lutetium yttrium gallium oxide (LuYGa2O6) (P4/mmm) by GGA-PBEsol (remark: doubtful: it includes the strain energy of another functional's geometry) -> enthalpy of formation -2.5 eV per atom
indium gallium sulfide (InGaS3) (R3c), +1.6% biaxial strain in the (0001) plane, other dimensions held by GGA-PBE -> energy difference ΔE with respect to the unstrained lattice 5.595 meV/atom, mean in-plane stress (negative in compression) 2.685 GPa
LiPd intermetallic (Pm-3m), on the lattice of MgPd by GGA-PBEsol -> DOS within ~0.2 eV of EF 0.333 states/eV per atom, mean magnitude of the group velocity on the Fermi surface 7.482 10⁵ m/s
Mg2AsI (R3m) by vdW-DF -> mh* (harmonic average over directions) 0.356 mₑ, GH 7.66 GPa, aggregate Young's modulus Y (VRH) 20.69 GPa, c11 52.84 GPa, c12 25.54 GPa
Al2GaAsSb2 (Imm2), at 1.5 GPa by r²SCAN (remark: without LO-TO splitting) -> maximum zone-center phonon frequency (no LO-TO splitting) 362 cm^-1
LaCa2CP (P4mm), at 6 GPa by GGA-PBEsol -> V/N 21 A^3/atom
Co3Al intermetallic (P-3m1) by EAM (force field) -> V/N 12 A^3/atom
B2 PdCu, +2% biaxial strain in the (001) plane by AM05 (remark: doubtful) -> DOS within ~0.2 eV of EF 0.671 states/eV per atom
Mo3Pd intermetallic (Pm-3m), on the lattice of Mo3Ni by GGA-PBE (remark: doubtful) -> mean magnitude of the group velocity on the Fermi surface 6.048 10⁵ m/s
B2AlP2N (P3m1) by revPBE -> DOS within ~0.2 eV of EF 0.250 states/eV per atom
BeNi intermetallic (Pm-3m) by r²SCAN -> DOS within ~0.2 eV of EF 0.446 states/eV per atom, mean magnitude of the group velocity on the Fermi surface 4.360 10⁵ m/s
B2NP (Cm) by GFN1-xTB (tight binding) -> K0 190 GPa
barium cadmium vanadium oxide (Ba3CdV2O9) (P-3m1) by SevenNet-0 (machine-learned potential) -> softest optical mode frequency at q = 0 (negative if unstable) -248.7 cm^-1
hafnium zirconium chromium fluoride (HfZr2CrF12) (R-3m) by GGA-PBEsol -> DOS within ~0.4 eV of EF 0.554 states/eV per atom, spin polarization near the Fermi level -2.72 %, largest local magnetic moment (spin contribution) 3.951 μB
tungsten molybdenum sulfide (WMoS4), sheet, +1% biaxial strain in its plane by GGA-PBE -> mean NN distance 2.420 Å, height difference Δz between the highest and lowest atoms 3.112 Å, shortest W–neighbor distance in the first coordination shell 2.417 Å, longest W–X distance (X = first-shell neighbor) 2.425 Å
chromium oxide (CrO) (P42/mmc), -1.6% biaxial strain in the (001) plane by SCAN -> magnetic moment 0.0 μB per atom
Sn2S3Se, sheet by HSE06 (remark: doubtful: the cells may differ in a second way, such as a distortion that only some of them made, so their differences needn't come from the stated change) -> computed band gap 1.8 eV
LiCu3 (I4/mmm) by r²SCAN -> DOS within ~0.2 eV of EF 0.287 states/eV per atom, mean magnitude of the group velocity on the Fermi surface 9.305 10⁵ m/s
AlInPAs (Pm) by HSE06@PBE -> computed band gap 1.7 eV
ZnMgSi2O6 (Cm) by GGA-PBE -> computed band gap 3.6 eV
Mg2CdZn3Se6 (P3m1), +1% biaxial strain in the (11-20) plane by PBE0@PBE -> computed min. direct gap 2.686 eV
Pb2SSe, sheet, -0.75% biaxial strain in its plane by GGA-PBEsol -> energy difference ΔE with respect to the unstrained lattice 1.403 meV/atom, mean in-plane stress (σxx + σyy)/2 (negative in compression) -0.659 N/m
TlCu2TaS4 (Ama2), -2.4% biaxial strain in the (001) plane by GGA-PBEsol -> lattice parameter a 7.113 Å, lattice parameter b 17.54 Å, length of lattice vector c 5.510 Å, mass per unit volume 6.190 g/cc, mean NN distance 2.400 Å, shortest Tl–neighbor distance in the first coordination shell 3.165 Å; vs lab value: TlCu2TaS4 (Ama2): a = 7.387, b = 18.092, c = 5.523 Å (diffraction, on the paper's own axes)
iridium platinum oxide (IrPtO4) (Cmmm) by GGA-PBE -> computed band gap 0.0 eV
CuAuSn8 intermetallic (C222) by MACE-MPA-0 (machine-learned potential) -> V/N 25 A^3/atom
hafnium vanadium oxide (HfVO4) (Pc), on the lattice of HfWO4 by GGA-PBE -> DOS within ~0.4 eV of EF 0.300 states/eV per atom, spin polarization near the Fermi level 99.63 %, largest local magnetic moment (spin contribution) 1.011 μB
Pt3Fe intermetallic (Cmmm), +4.5% biaxial strain in the (001) plane, other dimensions held by PET-OMat-S (machine-learned potential) -> energy difference ΔE with respect to the unstrained lattice 80.27 meV/atom, mean in-plane stress (negative in compression) 17.62 GPa
MoWS2Se2, sheet, +1.6% biaxial strain in its plane by HSE06 (remark: doubtful) -> ionization energy 5.8 eV
strontium scandium zirconium oxide (SrSc2ZrO6) (Pmc21) by MACE-MPA-0 (machine-learned potential) -> K0 156 GPa
scandium gallium nitride (Sc3GaN4) (Fmmm) by PET-OMat-S (machine-learned potential) -> enthalpy of formation -1.4 eV per atom
rutile TiO2 (P42/mnm), +0.75% biaxial strain in the (001) plane by GGA-PBE -> softest optical mode frequency at q = 0 (negative if unstable) -109.3 cm^-1, orientationally averaged electronic relative permittivity εr,∞ 7.880, directionally averaged long-wavelength refractive index 2.807; vs lab value: unstrained TiO2 (rutile, P42/mnm): electronic permittivity = 7.37 (weighted mean over directions), refractive index = 2.75 (visible light)
indium gallium arsenide (InGaAs2) (P3m1) by PET-OMat-S+D3(BJ) (machine-learned potential) -> V/N 26 A^3/atom